compound, symmetry, system, theory, remark, highest Γ-point phonon frequency [cm^-1], experiment
Na2CaNI, No. 123, -, PBE, without LO-TO splitting, 296, -
LiZnP (lithium zinc phosphide), No. 216, +1% strain applied along the [001] axis, PBEsol, without LO-TO splitting, 379, unstrained LiZnP (F-43m): highest zone-centre phonon 363 cm⁻¹ (Raman scattering)
cinnabar mercury(II) telluride, -, P = 1 GPa, PBEsol, without LO-TO splitting, 166, "HgTe (zinc blende, F-43m): highest zone-centre phonon 116 cm⁻¹ (film, 1.5 K, resonant Raman scattering)"
LaRu2Ge2, I4/mmm, -1% biaxial strain in the (110) plane, MACE-MPA-0 (machine-learned potential), without LO-TO splitting, 260, -
Fe2Ni, No. 67, -, MACE-MPA-0 (machine-learned potential), without LO-TO splitting, 279, -
ordered Ta0.5Nb0.5Co2, No. 216, -, PET-OMat-S (machine-learned potential), without LO-TO splitting, 357, -
HfNbN2, No. 187, -, SevenNet-0 (machine-learned potential), without LO-TO splitting, 604, -
BN, -, "sheet, +1% biaxial strain in its plane", PBEsol, without LO-TO splitting, 1305, -
hexagonal-diamond Ge, P63/mmc, "+1% uniaxial strain along [11-20], other dimensions held", revPBE, without LO-TO splitting, 271, "unstrained Ge (4-layer polytype, P63/mmc): highest zone-centre phonon 299 cm⁻¹ (powder, Raman)"
Li2AlInI6, Fm-3m, -, PET-OMat-S (machine-learned potential), without LO-TO splitting, 216, -
Ru2PtNi, No. 12, -, MACE-MPA-0 (machine-learned potential), without LO-TO splitting, 175, -
ZnSnN2 (zinc tin nitride), No. 156, -, PBEsol, without LO-TO splitting, 616, -
SnSiO3, No. 8, -, SevenNet-l3i5 (machine-learned potential), without LO-TO splitting, 1061, -
Bi2Te3, -, "sheet, +2% biaxial strain in its plane", PW91, without LO-TO splitting, 136, -
CuAl5, No. 164, -3% strain applied along the [0001] axis, EAM (force field), without LO-TO splitting, 303, -
wurtzite gallium mononitride, No. 186, (0001) plane strained biaxially by +4.5%, PBE, without LO-TO splitting, 625, "unstrained GaN (P63mc): highest zone-centre phonon 692 cm⁻¹ (300 K, inelastic x-ray scattering)"
Ba2ScTaO6, No. 25, "(010) biaxial strain, ε_∥ = -3%, ε_⊥ = 0", PBEsol, without LO-TO splitting, 756, -
AgI (silver monoiodide), No. 216, -, PBE, without LO-TO splitting, 90, "AgI (P63mc): highest zone-centre phonon 112 cm⁻¹ (nanostructure, Raman scattering)"
ordered Sc0.4Ga0.2Al0.4N, No. 166, lattice parameters set to Sc2InAl2N5 values, PBEsol, without LO-TO splitting, 686, -
Sc2InN3, No. 164, (0001) plane strained biaxially by +1.2%, PBE, without LO-TO splitting, 590, -
ordered In0.5Ga0.5Se, -, 2D sheet, LDA, without LO-TO splitting, 276, -
MgZn3S4, P3m1, -0.75% biaxial strain in the (0001) plane, r²SCAN+D3(BJ), without LO-TO splitting, 408, -
CuZn5O6, Cm, -, MACE-MPA-0 (machine-learned potential), without LO-TO splitting, 501, -
hexagonal trirubidium antimonide, No. 194, -, PBEsol, without LO-TO splitting, 93, -
FePtPdNi, No. 47, -, EAM (force field), without LO-TO splitting, 254, -
CrFeNi2, No. 99, -, MEAM (force field), without LO-TO splitting, 271, -
PbSc2ZrO6, No. 123, -, PBEsol, without LO-TO splitting, 788, -
B4 magnesium selenide, -, -, PBEsol, without LO-TO splitting, 289, -
linzhiite (iron disilicide), -, -, r²SCAN, without LO-TO splitting, 562, -
Pb2AsNbO6, No. 25, -, SevenNet-l3i5 (machine-learned potential), without LO-TO splitting, 766, -
GeSi5, No. 156, "(0001) biaxial strain, ε_∥ = +2.25%, ε_⊥ = 0", GFN1-xTB (tight binding), without LO-TO splitting, 404, -
LuHgSn, F-43m, -, SevenNet-0 (machine-learned potential), without LO-TO splitting, 121, -